Formula; Symmetry; System; Functional; Remark; IP [eV]; experiment
rhombohedral WS2; -; isolated sheet, 3-layer; r2SCAN+D3(BJ); doubtful; 5.37; WS2 (R3m): ionisation energy = 5.74 eV (film, 1 layer)
MgCdZn2Se4; Cm; (010) surface, 4.1 Å film; r2SCAN+D3(BJ)-ATM; -; 6.20; -
CaSn2Te3; -; (001) film, about 13 Å thick ({110} on the underlying cubic axes); GGA-PBEsol; -; 4.75; -
RbCsBr2F2; I4mm; (110) facet, d_slab = 11.8 Å; r²SCAN; -; 6.00; -
PtAcI; -; bromine-for-iodine substitution (BrI) in a sheet, 5.56% Br-doped; GGA-PBEsol; -; 4.75; -
AlCa2GeAs; P2_1/m; (010) facet, d_slab = 16.9 Å; EV93; -; 3.37; -
WMoS3Se; Cm; sheet, 2 layers; r2SCAN+D3(BJ); doubtful; 5.83; -
Mg2GeSiN4; Pmn2_1; (110) facet, d_slab = 8.4 Å; rev-vdW-DF2; -; 4.76; -
Ba2CdB2O6; C2/m; (100) surface, 8.5 Å film; HSE03; -; 4.97; -
KRhSe2; R3m; (11-20) surface, 7.7 Å film; r2SCAN+D3(BJ); -; 3.78; -
HCdOF; -; thin film exposing the (010) face, approximately 11 Å thick, indexed in the ordered unit cell, with Cl on the outermost F sites; mTASK; -; 7.73; -
VCsCl6; C2/m; (010) facet, d_slab = 17.2 Å; MS0; -; 7.45; -
ZrRb2Cl2I4; C2/m; (001) facet, d_slab = 19.2 Å; HSE; -; 6.25; -
ScYN2; I4_1/amd; (001) facet, d_slab = 7.0 Å; rev-vdW-DF2; -; 3.56; -
CsScS2; R3m; (11-20) surface, 9.6 Å film; MGGAC; -; 4.10; -
NaLiZnTe2; P3m1; (11-20) surface, 6.6 Å film; HSE; -; 5.58; -
GaBiO3; Pmc2_1; (010) facet, d_slab = 17.6 Å; HISS; -; 6.34; -
La3NOS2; C2/m; (100) facet, d_slab = 7.8 Å; GGA-PBEsol; -; 3.52; -
CaCsBr3; Cmcm; (100) facet, d_slab = 8.6 Å; HSE; -; 6.61; -
Cu2BaSb2Se6; P-1; (010) facet, d_slab = 20.4 Å; r²SCAN; -; 5.37; -
BaTeSe2; C2/c; (001) surface, 7.2 Å film; MGGAC; -; 5.20; -
Cd2HgTe3; -; (100) film, about 14 Å thick ({11-20} on the underlying hexagonal axes), with S for the outermost Te; r²SCAN; -; 5.63; -
WHfBaN4; P2_1/m; (110) facet, d_slab = 7.9 Å; GGA-PBEsol; -; 3.82; -
ZnBeTe2; P3m1; (11-20) facet, d_slab = 6.2 Å; PBEsol+D3(BJ); -; 5.58; -